## ordered BiI0.5Br0.5 [#12]
r2SCAN+D4 results
volume per atom: 38.0 A^3/atom

## TaTc2Ge [Fm-3m]
r2SCAN results
volume per atom: 14.9 A^3/atom

## Pd15P2 [#148]
r2SCAN results
volume per atom: 14.9 A^3/atom
experiment: volume 14.65 Å³/atom (diffraction)

## ICl [Aem2]
r2SCAN+D4 results
volume per atom: 34.9 A^3/atom
experiment: ICl (P21/c): volume 35.72 Å³/atom (diffraction)

## Nb2Zn2Mg2O9 [#165]
r2SCAN+rVV10 results
volume per atom: 10.8 A^3/atom

## Be(OH)F [Pna21]
r2SCAN results
volume per atom: 8.2 A^3/atom

## Os3ReY2 [#194]
r2SCAN results
volume per atom: 18.0 A^3/atom

## Zn3SeS2 [#36]
HSE06 results
volume per atom: 21.0 A^3/atom